DFT results

MnFe$_{2}$Ni$_{3}$ (C2/m), -1% biaxial strain parallel to (100) by GGA-PBEsol → lattice constant a 10.59 Å, lattice constant b 3.463 Å, lattice constant c 7.804 Å, density 8.867 g/cm³, mean distance to the nearest neighbour 2.444 Å, shortest distance from Fe to its first shell of neighbours 2.421 Å
GaAl3O6 (R3), +0.75% biaxial strain in the (0001) plane by LDA → lattice constant a 4.820 Å, lattice constant c 12.94 Å, density 4.720 g/cm³, mean distance to the nearest neighbour 1.863 Å, shortest distance from Al to its first shell of neighbours 1.857 Å, longest distance from Al to its first shell of neighbours 1.971 Å
InGa2Al2N5 (R3m), -2.4% biaxial strain in the (11-20) plane by r²SCAN → lattice constant a 3.165 Å, lattice constant c 38.78 Å, density 5.493 g/cm³, mean distance to the nearest neighbour 1.903 Å, shortest distance from Al to its first shell of neighbours 1.828 Å, longest distance from Al to its first shell of neighbours 1.941 Å
Ti$_{3}$Ag (Pm-3m) by GGA-PBEsol → lattice constant a 4.037 Å, density 6.348 g/cm³, mean distance to the nearest neighbour 2.854 Å
RuNiAl2 (P4/mmm), +1.6% biaxial strain in the (001) plane by GGA-PBE → lattice constant a 3.050 Å, lattice constant c 5.663 Å, density 6.737 g/cm³, mean distance to the nearest neighbour 2.577 Å, shortest distance from Al to its first shell of neighbours 2.575 Å, longest distance from Al to its first shell of neighbours 3.050 Å
FeCoMn$_{2}$ (F-43m), +2% biaxial strain parallel to (111) by GGA-PBE → lattice constant a 5.731 Å, density 7.933 g/cm³, mean distance to the nearest neighbour 2.426 Å, shortest distance from Mn to its first shell of neighbours 2.422 Å, longest distance from Mn to its first shell of neighbours 2.501 Å, strain normal to the (111) plane -0.979 %
CdCoF4 (Cmmm) by GGA-PBEsol → lattice constant a 6.919 Å, lattice constant b 6.935 Å, lattice constant c 3.318 Å, density 5.160 g/cm³, mean distance to the nearest neighbour 2.055 Å, shortest distance from Co to its first shell of neighbours 1.985 Å
BaZrAu4Al4 (P4mm) by GGA-PBE → lattice constant a 4.409 Å, lattice constant c 10.67 Å, density 9.004 g/cm³, mean distance to the nearest neighbour 2.693 Å, shortest distance from Zr to its first shell of neighbours 3.293 Å, longest distance from Zr to its first shell of neighbours 3.348 Å
hexagonal Laves phase ScFe$_{2}$, ferromagnetically ordered by GGA-PBEsol → lattice constant a 4.823 Å, lattice constant c 7.920 Å, density 6.522 g/cm³, mean distance to the nearest neighbour 2.543 Å; vs lab value: ScFe2 (P63/mmc): a = 4.954, c = 8.104 Å (powder, energy-dispersive XRD at zero pressure)
Hf$_{3}$Ge$_{2}$ (P4/mbm) by r²SCAN → lattice constant a 7.115 Å, lattice constant c 3.702 Å, density 12.06 g/cm³, mean distance to the nearest neighbour 2.701 Å, shortest distance from Hf to its first shell of neighbours 2.729 Å, longest distance from Hf to its first shell of neighbours 2.843 Å; vs lab value: a = 7.06, c = 3.72 Å (U3Si2 type)
GeSnSTe (P4/mmm) by r²SCAN → lattice constant a 4.248 Å, lattice constant c 5.835 Å, density 5.535 g/cm³, mean distance to the nearest neighbour 2.918 Å, shortest distance from Sn to its first shell of neighbours 2.918 Å, longest distance from Sn to its first shell of neighbours 3.004 Å
Mg$_{4}$Ir$_{10}$CoNiB$_{4}$ (P4/m), -1.2% biaxial strain parallel to (001) by GGA-PBEsol → lattice constant a 9.203 Å, lattice constant c 2.911 Å, density 14.69 g/cm³, mean distance to the nearest neighbour 2.266 Å, shortest distance from Co to its first shell of neighbours 2.526 Å, longest distance from Co to its first shell of neighbours 2.526 Å